CdSiN2 (I-42d)
functional: r2SCAN+D4
atomic volume: 11.7 Å³ per atom

Cu2AlGa3O8 (R-3m)
functional: hybrid DFT (HSE06)
remark: doubtful
theoretical band-gap energy: 2.51 eV

Cd4SSeTe2 (P3m1, #156)
functional: DFT (PBEsol)
bulk modulus B: 47 GPa

B1 CdS, +1% uniaxial strain along [111], other dimensions held
functional: MS-B86bl
strain energy: 0.479 meV atom⁻¹
tension-positive uniaxial stress: 1.205 GPa

cadmium zinc telluride CdZnTe2 (Pmc2_1, #26), +3% shear strain between [100] and [001]
functional: DFT (r2SCAN)
frequency of the lowest Γ-point optical mode (negative values denote imaginary frequencies): 31.27 cm⁻¹
mean high-frequency relative permittivity: 7.535
directionally averaged long-wavelength refractive index: 2.745

magnesium titanium oxide Mg2TiO4 (P-3m1, #164), +4.5% shear strain between [1-100] and [0001]
functional: DFT (PBEsol)
frequency of the lowest Γ-point optical mode (negative values denote imaginary frequencies): 90.45 cm⁻¹
mean high-frequency relative permittivity: 3.517
directionally averaged long-wavelength refractive index: 1.875
experiment: unstrained Mg2TiO4 (cubic, Fd-3m): refractive index = 1.959 (at 589 nm)

In2Al5P3As4 (R3m), -4.5% uniaxial strain along [0001], other dimensions held
functional: hybrid DFT (HSE06)
theoretical smallest direct gap: 2.237 eV

intermetallic Cd4LaY (F-43m, #216)
functional: DFT (r2SCAN)
mean density of states in a window of roughly ±0.2 eV centred on E_F: 0.754 states/eV per atom

cobalt palladium nitride Co3PdN (Pm-3m, #221)
functional: M06-SX
maximum local spin moment: 2.045 μB
experiment: Co3PdN (Pm-3m): ordered moment = 1.2 μB (film, for Co, magnetometry)

L12 Pt3Cr (Pm-3m, #221), +0.75% biaxial strain in the (110) plane
functional: MS2
mean density of states in a window of roughly ±0.2 eV centred on E_F: 0.991 states/eV per atom
mean Fermi velocity ⟨v_F⟩: 3.099 10⁵ m/s
spin polarization near the Fermi level: 45.10 %
maximum local spin moment: 2.800 μB
strain energy: 1.083 meV atom⁻¹
half-trace of the in-plane stress tensor (compression negative): 2.288 GPa
experiment: unstrained Pt3Cr (Pm-3m): ordered moment = 2.88 μB (for Cr, polarized neutron diffraction)

CuLa2PS5 (Ima2, #46)
functional: PET-OMat-S (machine-learned potential)
frequency of the lowest Γ-point optical mode (negative values denote imaginary frequencies): -49.64 cm⁻¹

cubic TaC, +3% uniaxial strain along [111], other dimensions held
functional: DFT (r2SCAN)
mean density of states in a window of roughly ±0.2 eV centred on E_F: 0.310 states/eV per atom
mean Fermi velocity ⟨v_F⟩: 9.667 10⁵ m/s
strain energy: 17.11 meV atom⁻¹
tension-positive uniaxial stress: 16.30 GPa